Calculated properties

## monoclinic ordered In0.5Al0.5GaO3 (Cm, no. 8)
HSE06@PBE results
calculated lowest direct bandgap: 4.051 eV

## orthorhombic Ga3P2N (Cmc2_1, no. 36), +0.8% [001] uniaxial strain
DFT-PBEsol results
calculated lowest direct bandgap: 1.590 eV

## moissanite-6H (SiC), at 12 GPa, starting from the P63mc structure (form 2)
GW (G₀W₀@PBE) results
calculated lowest direct bandgap: 4.124 eV
experimental value: SiC (3C, F-43m) at ambient pressure: smallest direct gap = 6.0 eV (298 K)

## monoclinic AlIn5As6 (Cm, no. 8), ε = +2% along [010], all other strain components zero
SCAN results
calculated lowest direct bandgap: 0.165 eV

## ScGa4Al3N8 (Pm), -2% uniaxial strain along [100]
DFT-PBEsol results
calculated lowest direct bandgap: 2.640 eV

## HfTiS2Se2, sheet, +1.6% biaxial strain in its plane
DFT (LDA) results
calculated lowest direct bandgap: 0.209 eV

## corundum-type In2O3
DFT-PBE results
calculated lowest direct bandgap: 1.082 eV
experimental value: In2O3 (cubic, Ia-3): band gap = 2.8 eV

## rock salt KCl (Fm-3m, no. 225)
GW (G₀W₀@PBE) results
calculated lowest direct bandgap: 8.047 eV
experimental value: band gap = 8.7 eV (rock salt, mostly low-temperature values)

## wurtzite CdTe, biaxially strained by +3% in the (0001) plane
HSE06@PBE results
calculated lowest direct bandgap: 1.090 eV
experimental value: CdTe (P63mc): band gap = 1.47 eV (film, UV-Vis absorption)

## rhombohedral ordered In1.5Al0.5O3 (R3, no. 146), biaxially strained by +2.4% in the (0001) plane
HSE06@PBE results
calculated lowest direct bandgap: 2.882 eV

## rhombohedral ordered Ga0.5Al0.5Sb (R3m, no. 160), sheared by +1.12% between the [1-100] and [11-20] axes
PBE0@PBE results
calculated lowest direct bandgap: 1.469 eV

## monoclinic ordered InGa0.5Al0.5O3 (Cm, no. 8), -0.8% [010] uniaxial strain
HSE06@PBE results
calculated lowest direct bandgap: 3.305 eV

## Ta3NbO10 (Pm)
DFT (r2SCAN) results
calculated lowest direct bandgap: 3.090 eV

## GeBi3SbTe7 (P3m1)
HSE06@PBE results
remark: doubtful: the step to a band edge, which was taken from another method's bands, may not hold here
calculated lowest direct bandgap: 0.525 eV

## monoclinic LaY5Al2O12 (Cm, no. 8), sheared by +3.38% between the [001] and [010] axes
mBJ results
calculated lowest direct bandgap: 5.493 eV

## trigonal CaH2O2 (P-3m1, no. 164), biaxially strained by -0.75% in the (0001) plane
PBE+D3(BJ) results
calculated lowest direct bandgap: 4.371 eV

## In4BP5 (Cm), -1% biaxial strain in the (001) plane
DFT (r2SCAN) results
calculated lowest direct bandgap: 0.840 eV

## rhombohedral ordered ZnSn0.5Si0.5O3 (R3, no. 146)
PBE0@PBE results
calculated lowest direct bandgap: 5.177 eV

## Sn2S3Se, sheet
DFT (r2SCAN) results
calculated lowest direct bandgap: 1.497 eV

## SnGe2O6 (C222)
HSE06@PBE results
calculated lowest direct bandgap: 4.372 eV

## LaYAl2O6 (I-42m), -3.6% biaxial strain in the (001) plane
DFT-PBE results
calculated lowest direct bandgap: 3.276 eV

## monoclinic ordered In0.5Ga0.25Al0.25N (Cm, no. 8)
HSE06@PBE results
calculated lowest direct bandgap: 1.771 eV

## O3-type NaCoO2
B3LYP results
remark: doubtful: the step to a band edge, which was taken from another method's bands, may not hold here
calculated lowest direct bandgap: 4.366 eV

## delafossite CuRhO2 (R-3m, no. 166), (0001) in-plane biaxial strain of +3.6%, no out-of-plane cell relaxation
DFT-PBEsol results
calculated lowest direct bandgap: 0.887 eV

## antifluorite Rb2Se (Fm-3m), +0.8% biaxial strain in the (110) plane
PBE+D3(BJ) results
calculated lowest direct bandgap: 2.263 eV

## HgMgSeTe (Pmm2)
DFT-PBEsol results
calculated lowest direct bandgap: 0.417 eV

## rhombohedral ScAlO3 (R3c, no. 161)
DFT-PBEsol results
calculated lowest direct bandgap: 4.813 eV

## monoclinic CsSbSe2 (P2/c, no. 13)
HSE06@PBE results
calculated lowest direct bandgap: 2.174 eV

## trigonal InAl4BN6 (P3m1, no. 156)
hybrid DFT (HSE06) results
calculated lowest direct bandgap: 2.412 eV

## ordered In0.5Ga0.5Te, free-standing 2D crystal
HSE06@PBE results
calculated lowest direct bandgap: 2.066 eV

## tetragonal Li4PbSe2I2 (P4/mmm, no. 123), ε = +3.6% along [100], all other strain components zero
WC results
calculated lowest direct bandgap: 0.683 eV

## hexagonal InTeCl (P6_3mc, no. 186)
GW (G₀W₀@PBEsol) results
calculated lowest direct bandgap: 1.353 eV